DFT results

Q: What does DFT (r2SCAN) give for L12 Ni3Co (space group Pm-3m) (+1.6% biaxial strain in the (001) plane) (remark: doubtful: the cells may be in different spin or electronic states, so their differences needn't come from the stated change)?
A: The magnetization M is 1.05 μB per atom.
When unstrained Ni3Co (Fm-3m) is measured, the saturation moment per atom is 0.9 μB (extrapolated to 0 K and infinite field, magnetic induction).

Task: estimate the HSE06+D3(BJ) result for PdNiTe4 (space group P2/m).
Answer: volume per atom 21.9 Å^3/atom

Q: What does DFT (PBEsol) give for Lu2ScCo3C6 (space group C2)?
A: The computed Eg is 0.00 eV.

Q: What does PET-MAD-S 1.6 (machine-learned potential) give for rock-salt SrO (space group Fm-3m)?
A: The volume per atom is 17.2 Å^3/atom.
Experimentally, it has a volume of 17.18 Å³/atom (diffraction).

Task: estimate the hybrid DFT (HSE06) result for CsIrS2 (space group P-3m1).
Answer: E_f -0.79 eV atom⁻¹

Q: What does DFT (r2SCAN) give for AlGa3TiO8 (space group Cm) (10 GPa)?
A: The lowest optical-branch frequency at the BZ center (negative for an imaginary mode) is 78.65 1/cm, the mean high-frequency relative permittivity is 3.920 and the polarization-averaged long-wavelength refractive index is 1.980.

Q: What does HISS+SOC give for Cs2TlInBr4 (space group P2/m)?
A: The computed Eg is 3.50 eV.

Task: estimate the r2SCAN+D3(BJ) result for Sc2InAl2N5 (space group R3m) (remark: without LO-TO splitting).
Answer: ω_max(Γ) 738 1/cm

Q: What does DFT (r2SCAN) give for K2CaCl4 (space group C2/m) (+2% biaxial strain in the (010) plane)?
A: The εs is 6.2.

Task: estimate the MACE-MPA-0 (machine-learned potential) result for KAgO2 (space group C2/m) (remark: without LO-TO splitting).
Answer: ω_max(Γ) 483 1/cm

Task: estimate the r2SCAN+D3(BJ)-ATM result for RbAgBr2 (space group P4/nmm).
Answer: E_f -1.34 eV atom⁻¹

Task: estimate the rVV10 result for Ti2IClBr4 (space group Pm).
Answer: E_f -1.51 eV atom⁻¹

Task: estimate the PET-OMat-S (machine-learned potential) result for Ba2CoAuN (space group P4/mmm).
Answer: C44 17.87 GPa, VRH Poisson's ratio 0.309, polycrystalline longitudinal elastic wave velocity vl 3.612 km/s, polycrystalline shear wave velocity 1.898 km/s and elastic-constant Debye temperature TD 218.7 K

Q: What does PET-OMAD-S (machine-learned potential) give for Nb2VB4 (space group Immm)?
A: The lowest optical-branch frequency at the BZ center (negative for an imaginary mode) is 180.7 1/cm.

Q: What does DFT (r2SCAN) give for Ga2BAs3 (space group I-4m2)?
A: The unit cell dimension a is 3.774 Å, the length of lattice vector c is 16.46 Å, the ρ_calc is 5.312 g/cm3, the average nearest-neighbor distance is 2.300 Å, the shortest B–neighbor distance in the first coordination shell is 2.201 Å and the longest center-to-vertex distance in the B coordination polyhedron is 2.201 Å.

Task: estimate the DFT (r2SCAN) result for MgNi2B2 (space group I4/mmm).
Answer: computed Eg 0.00 eV

Task: estimate the hybrid DFT (HSE06) result for Cu4SnSb (space group P4/mmm).
Answer: volume per atom 16.3 Å^3/atom

Q: What does DFT (r2SCAN) give for InGa6P5As2 (space group R3m) (remark: without LO-TO splitting)?
A: The ω_max(Γ) is 382 1/cm.

Q: What does SevenNet-l3i5 (machine-learned potential) give for CaSc2Ni3 (space group P4/mmm) (remark: without LO-TO splitting)?
A: The ω_max(Γ) is 242 1/cm.

Task: estimate the SevenNet-l3i5 (machine-learned potential) result for Na3PTe4 (space group I-43m) (remark: without LO-TO splitting).
Answer: ω_max(Γ) 324 1/cm

Task: estimate the optB88-vdW result for LaRhPt (space group Imma).
Answer: density of electronic states g(E) within roughly 0.2 eV on either side of the Fermi level 0.693 states/eV per atom

Q: What does GFN1-xTB (tight binding) give for ordered GaP0.8Sb0.2 (space group Imm2)?
A: The elastic-constant Debye temperature TD is 334.3 K.

Task: estimate the DFT (PBEsol) result for Na2CdGeS4 (space group I-4) (remark: doubtful).
Answer: reciprocal of the direction-averaged inverse hole effective mass 0.677 m_0

Q: What does rev-vdW-DF2 give for Bi2GeO5 (space group Cmc21)?
A: The computed smallest valence-to-conduction band gap at the same k-point is 2.613 eV.
As measured, Bi2GeO5 (orthorhombic, Cmc21) has an optical gap of 3.35 eV (powder, nanostructure, from absorption edge near 370 nm, nanosheet microflowers, UV-vis diffuse reflectance).

Task: estimate the MACE-MPA-0 (machine-learned potential) result for CsNaPdH2 (space group I4mm) (biaxially strained by -1.5% in the (001) plane).
Answer: strain energy 1.036 meV per atom and mean in-plane normal stress in the tension-positive convention -0.504 GPa

Task: estimate the DFT (PBEsol) result for Ba2La2Ag2SeS5 (space group Cm).
Answer: volume per atom 25.9 Å^3/atom

Q: What does rVV10 give for CaClI (space group C2/m) (2 GPa)?
A: The computed Eg is 3.72 eV.

Q: What does DFT (r2SCAN) give for NbRhSi (space group F-43m)?
A: The ρ_calc is 7.328 g/cm3, the average nearest-neighbor distance is 2.545 Å, the unit cell dimension a is 5.876 Å and the ⟨d⟩ from the Si site to its 4 NNs is 2.545 Å.

Q: What does DFT (PBEsol) give for FeTaO4 (space group F222) (remark: doubtful)?
A: The electron effective mass is 8.70 m_0.

Q: What does PBEsol+DMFT give for ZrRu3C (space group Pm-3m)?
A: The computed Eg is 0.00 eV.

Task: estimate the vdW-DF2 result for Y2Si3 (space group Fdd2) (lattice parameters set to Sc2Si3 values).
Answer: density of electronic states g(E) within roughly 0.2 eV on either side of the Fermi level 0.344 states/eV per atom

Q: What does hybrid DFT (HSE06) give for CsSrH2F (space group P4/mmm) (lattice parameters set to CsCaH2F values)?
A: The computed Eg is 3.49 eV.